Computed values

Experimentally, NiCa2N2 (I4/mmm) has a volume of 15.56 Å³/atom (297 K, diffraction). With DFT-r2SCAN, we obtain for NiCa₂N₂ (C2/m, No. 12) a mean atomic volume of 15.0 Å³/atom. Calculations on Ni₆CrHf (Pmm2, No. 25) with DFT-PBEsol yield a DOS within ~0.4 eV of EF of 0.974 states/eV per atom and a maximum local spin moment of 1.476 μB. With r²SCANh, we obtain for Te2O3F2 (P-1) a strong optical absorption onset E_onset at 10 μm⁻¹ of 4.866 eV, a reflectivity at 589 nm of 11.90 %, a n(589 nm) of 2.053, a k at 589 nm of 0.000, a n(193 nm) of 2.134 and a k at 193 nm of 1.122. Calculations on ZnSnCa₂O₄ (P2/m, No. 10) (P = 16 GPa) with DFT-r2SCAN yield a mean atomic volume of 12.2 Å³/atom. With DFT-r2SCAN, we obtain for Pd₈PtLa₃ (R3̄m, No. 166) a DOS within ~0.4 eV of EF of 0.498 states/eV per atom, an arithmetic mean of the Voigt and Reuss shear moduli of 37.18 GPa, a Hill-averaged Young's modulus of 101.8 GPa, an elastic tensor component C11 of 196.4 GPa, an elastic tensor component C12 of 114.4 GPa and an elastic tensor component C13 of 86.92 GPa. Calculations on SnIn₂CdAs₃P (Cm, No. 8) (67% unlike-species pairs, Cm ordering) with DFT-HSE06 yield a calculated bandgap of 0.56 eV. With rev-vdW-DF2, we obtain for Zr2ZnN (Cmcm) a DOS within ~0.2 eV of EF of 0.499 states/eV per atom. With DFT-PBEsol, we obtain for BAl4P4As (I-4) a static relative permittivity of 11.5. With DFT-PBEsol, we obtain for Zr2NiSbP (P63/mmc) (+3.6% biaxial strain in the (0001) plane, other dimensions held) a DOS within ~0.2 eV of EF of 0.575 states/eV per atom, a strain energy of 42.87 meV/atom and an average of the two in-plane principal stresses (tension taken as positive) of 9.901 GPa. Calculations on Al₇Ni₂Co₃Pt₂ (P2/m, No. 10) (+4.5% shear deformation between [010] and [100]) with vdW-DF2 yield a net magnetic moment μ of 0.16 μB per atom. Calculations on C11b NbSi₂ (I4/mmm, No. 139) (+2.25% shear deformation between [100] and [001]) with PBEsol+DMFT yield a highest long-lived on-site d-electron moment in the paramagnetic (PM) phase of 0.053 μB, a maximum short-time (τ = 0) d-shell moment of 1.720 μB and a quasiparticle mass enhancement 1/Z of 1.063. Calculations on PbSnBeMgP₄ (Aem2, No. 39) with DFT-HSE06 (remark: doubtful: it includes the strain energy of another functional's geometry) yield a ΔE relative to the I4̄ configuration of 24.45 meV/atom. Calculations on GaNiPtRh (F4̄3m, No. 216) (ε_biax = +2.25% in the (110) plane) with DFT-r2SCAN yield a mean atomic volume of 13.7 Å³/atom. Calculations on Nb₃WC₂N₂ (P3m1, No. 156) with BEEF-vdW yield a DOS within ~0.2 eV of EF of 0.280 states/eV per atom. Calculations on Pb2BiTaO6 (C2/m) (-3% biaxial strain in the (100) plane) with DFT-PBEsol (remark: doubtful) yield an electron effective mass m* of 0.49 mₑ. With HSE06+BSE, we obtain for LuOF (R3̄m, No. 166) (fixed TbOF cell) (remark: doubtful) an Eb^exc of the direct-exciton ground state of 0.740 eV and a refractive index at λ = 589 nm from the Bethe–Salpeter equation of 1.885. Calculations on Li₃Ni₂Au₄ (C2/m, No. 12) with DFT-HSE06 yield a formation energy from the elements of -0.20 eV per atom. Calculations on SnMnInTlI₆ (R3, No. 146) with LAK (remark: doubtful: it includes the strain energy of another functional's geometry) yield a formation energy from the elements of -0.84 eV per atom. With DFT-r2SCAN, we obtain for YPt5As (P4/mmm) an a-axis lattice constant of 4.080 angstrom, a length of lattice vector c of 7.171 angstrom, a volumetric mass density of 15.85 g cm⁻³ and a mean NN distance of 2.636 angstrom. With optPBE-vdW, we obtain for ZnFe₃ (R3̄m, No. 166) an element-resolved orbital moment for the most magnetic element of 0.042 μB. With DFT-r2SCAN, we obtain for tetragonal perovskite SnSrO₃ an electron effective mass m* of 0.30 mₑ. With DFT-HSE06, we obtain for PbV₂ (I4/mmm, No. 139) (remark: doubtful: it includes the strain energy of another functional's geometry) a formation energy from the elements of 0.19 eV per atom. With HSE06+D3(BJ), we obtain for C16H16N2Te4 (P-1) (remark: doubtful: it includes the strain energy of another functional's geometry) a formation energy from the elements of 0.14 eV per atom. Experiment gives Ni0.5Pt0.5 (alloy, Fm-3m) an ordered moment of 0.28 μB (for Ni, magnetic diffuse neutron scattering). Calculations on PtNi (Pmmn) with DFT (LDA) yield a DOS within ~0.2 eV of EF of 1.692 states/eV per atom, an electron spin polarization in an energy window around EF of -40.12 % and a maximum local spin moment of 0.634 μB.